DFT results

formula  space group  case  functional  remark  calculated band gap [eV]  experiment
WS2  -  sheet, +0.75% biaxial strain in its plane  GGA-PBE  -  1.7  -
barium zirconium titanium oxide Ba₂ZrTiO₆  P4mm, tetragonal  P = 6 GPa  r²SCAN  -  2.9  Ba2ZrTiO6 (alloy, Pm-3m) at ambient pressure: band gap = 3.3 eV (diffuse reflectance)
copper hydride CuH₂  P4₂/mnm, tetragonal  -  PBE+D3  doubtful: it relaxed to a cell whose proportions differ from the given one's by over 8%  0.0  -
InGa₂Sb₂As  I4̄m2, tetragonal  -  WC  -  0.0  -
KScZr2O6  I-42m  on the lattice of KScTi2O6  GGA-PBE  -  3.5  -
intermetallic MgMnCo₂Ag₂  P2₁/m, monoclinic  uniaxially strained by -2.25% along [001], zero transverse strain  GGA-PBEsol  -  0.0  -
Cd2AsCl  P3m1  -  PBEsol0  -  0.6  -
indium gallium aluminum nitride InGaAl₂N₄  P3m1, trigonal  -  HSE03  -  2.1  -